Calculations on NaPtPS₄ (No. 140) with HSE06 hybrid DFT yield a calculated energy band gap of 2.61 eV.

With TASK, we obtain for ScPd₆Sb (No. 123) a DOS within ~0.2 eV of EF of 0.330 states/eV per atom.

With HSE06+D3(BJ), we obtain for NbZrS3Te (P3m1) a B0 of 49 GPa.

Experiment gives Ge0.75Sn0.25S (Pnma) a band gap of 1.4 eV (nanostructure, diffuse reflectance). With GW (G0W0@HSE06), we obtain for SnGe₃S₄ (No. 6) (+1.2% biaxial strain in the (001) plane) a calculated energy band gap of 1.76 eV.

With DFT (PBEsol), we obtain for In2SbP (Cm) an E_form of -0.09 eV/atom.

With DFT (PBEsol), we obtain for LuAlCO (No. 186) an elastic constant C13 of 104.2 GPa, an elastic constant C33 of 316.0 GPa, an elastic constant C44 of 109.5 GPa, a Voigt-Reuss-Hill Poisson ratio ν_VRH of 0.228, a longitudinal acoustic velocity (polycrystalline average) of 6.518 km s⁻¹ and a S-wave velocity of the polycrystalline material of 3.867 km s⁻¹.

Calculations on Cu₃Se₂ (No. 155) with BLYP yield a DOS within ~0.2 eV of EF of 0.875 states/eV per atom.

With HSE06 hybrid DFT, we obtain for Pb4SnSTe4 (R-3m) (+1% biaxial strain in the (10-10) plane) a calculated Eg^dir of 0.821 eV, an E_strain of 1.462 meV/atom and a mean in-plane stress σ∥ (positive = tensile) of 0.726 GPa.